First-principles data

mBJ predicts that GeZr2O6 (space group No. 5) (+1.5% uniaxial strain along [001]) (remark: doubtful) has a mh* (harmonic average over directions) of 5.464 m₀.
GGA-PBE predicts that α-MoSi2 (space group I4/mmm) (-1.5% biaxial strain in the (110) plane) has a lowest ω_opt(Γ) (< 0 if imaginary) of 261.2 cm^-1.
PBE+U gives VMgCsF6 (space group No. 74) a formation enthalpy of -3.5 eV/atom.
GGA-PBEsol gives A-La2O3 (-3% biaxial strain in the (11-20) plane) a cell volume per atom of 15 Å3/atom. Experiment gives unstrained La2O3 (Ia-3) a volume of 18.62 Å³/atom (diffraction).
SCAN predicts that anatase TiO2 (-1% uniaxial strain along [110]) has a cell volume per atom of 11 Å3/atom. In the lab, unstrained TiO2 (I41/amd) shows a volume of 11.17 Å³/atom (diffraction).
LAK gives BAl3N4 (space group P-43m) a cell volume per atom of 9 Å3/atom.
r²SCAN gives HfSiO4 (space group I41md) (at 20 GPa) a cell volume per atom of 9 Å3/atom. In experiments on HfSiO4 (I41/amd) at ambient pressure, the volume is 10.73 Å³/atom (diffraction).
GGA-PBE predicts that Al3PAs2 (space group No. 119) (on the lattice of Ga3PAs2) has a C13 of 51.23 GPa, a C33 of 108.5 GPa, a C44 of 53.75 GPa, a Hill-averaged Poisson ratio of 0.251, a longitudinal wave speed cL in a polycrystal of 6.306 km/s and a transverse acoustic velocity vT in polycrystalline form of 3.634 km/s.
LAK predicts that Zr2NbO6 (space group No. 164) (remark: doubtful: the average over energy may be far from the value at the Fermi level itself, and can even change the other way) has a density of electronic states g(E) within roughly 0.2 eV on either side of the Fermi level of 0.729 states/eV per atom.
TPSS gives W3Cu2Al4 (space group C222) a density of electronic states g(E) within roughly 0.2 eV on either side of the Fermi level of 0.746 states/eV per atom.
GGA-PBEsol predicts that MgCaGe (space group No. 216) (-1% biaxial strain in the (111) plane) has a lattice parameter along the a axis of 6.684 angstrom, a crystallographic density Dx of 3.048 g/cm3, an avg. NN distance rNN of 2.883 angstrom, a distance from magnesium to the closest atom in its first coordination shell of 2.879 angstrom, a longest Mg–X distance (X = first-shell neighbor) of 2.939 angstrom and an out-of-plane strain ε⊥ for the (111) orientation of 0.725 %.
GGA-PBE gives Sn3Ge3N8 (space group No. 146) a formation enthalpy of 0.3 eV/atom.
r²SCAN predicts that SnPbK2F6 (space group No. 123) has a formation enthalpy of -2.6 eV/atom.
r²SCAN predicts that vacancy-ordered double perovskite PtCs2I6 has an electron effective mass of 0.41 m₀.
GGA-PBEsol predicts that ZrTi3O8 (space group Pm) has a lattice parameter along the a axis of 6.039 angstrom, a b-axis lattice constant of 3.790 angstrom, a c lattice constant of 9.187 angstrom, a crystallographic density Dx of 2.865 g/cm3, an avg. NN distance rNN of 1.857 angstrom and a conventional unit cell angle β of 90.81 deg.
PET-OMat-S (machine-learned potential) gives 3R-CaSi2 (space group R-3m) a lowest ω_opt(Γ) (< 0 if imaginary) of 154.7 cm^-1.
r²SCAN predicts that NiNaKF4 (space group No. 107) has a largest local spin magnetic moment μ_spin of 1.772 μB.
mBJ gives WSnNa2O6 (space group No. 148) (+1.5% biaxial strain in the (0001) plane) a theoretical electronic band gap of 3.6 eV.
MACE-MPA-0 (machine-learned potential) gives MgZn2-type Mg2Ba a cell volume per atom of 34 Å3/atom. In the lab, Mg2Ba (P63/mmc) shows a volume of 34.16 Å³/atom (diffraction).
GGA-PBE predicts that SnSi3Ge4 (space group No. 8) (+0.8% biaxial strain in the (001) plane) has a longest Si–X distance (X = first-shell neighbor) of 2.511 angstrom and an out-of-plane strain ε⊥ for the (001) orientation of -0.337 %.
r²SCAN predicts that TaLaO4 (space group No. 31) has a cell volume per atom of 24 Å3/atom. Experimentally, TaLaO4 (Cmc21) has a volume of 13.63 Å³/atom (diffraction).
GGA-PBEsol predicts that Cu3Pt (space group No. 221) has a bulk modulus K of 197 GPa.
PBE+D3(BJ) predicts that Zn6Sb3BrCl2 (space group P31m) has a density of electronic states g(E) within roughly 0.4 eV on either side of the Fermi level of 0.164 states/eV per atom.
GGA-PBEsol predicts that Hg5Se4Te (space group No. 119) has a lowest ω_opt(Γ) (< 0 if imaginary) of 15.26 cm^-1.
rSCAN gives ZrHfPb2O6 (space group No. 225) (remark: doubtful: it includes the strain energy of another functional's geometry) a formation enthalpy of -2.7 eV/atom.
optB88-vdW gives Ta2LiRbO6 (space group No. 25) (+1% uniaxial strain along [100]) (remark: doubtful) a mh* (harmonic average over directions) of 1.896 m₀.
GGA-PBE gives CaBa3As2O (space group No. 123) (on the lattice of Ba3CaP2O) a theoretical electronic band gap of 0.0 eV.
GGA-PBEsol predicts that Ga2InYO6 (space group No. 164) (-3% biaxial strain in the (0001) plane) has a mh* (harmonic average over directions) of 1.937 m₀, an E_strain of 18.46 meV atom⁻¹ and a mean biaxial stress (tension positive) of -8.620 GPa.
revTPSS predicts that AlLu4LiSe8 (space group No. 216) (+2.4% biaxial strain in the (110) plane) has a theoretical electronic band gap of 0.6 eV.
PET-OMat-S (machine-learned potential) gives B5NP4 (space group No. 8) a polycrystalline shear modulus in the Voigt-Reuss-Hill approximation of 135.7 GPa, an E_VRH of 322.5 GPa, a Hill-averaged Poisson ratio of 0.188, an empirical-model Hv of 20.49 GPa, a longitudinal wave speed cL in a polycrystal of 10.79 km/s and a transverse acoustic velocity vT in polycrystalline form of 6.685 km/s.
GGA-PBE predicts that MoHfLi2O6 (space group No. 146) (remark: without LO-TO splitting) has a highest-frequency Γ mode without LO–TO splitting of 846 cm^-1.
MACE-MPA-0 (machine-learned potential) predicts that Zn2SiGeN4 (space group No. 7) has a lowest ω_opt(Γ) (< 0 if imaginary) of 130.5 cm^-1.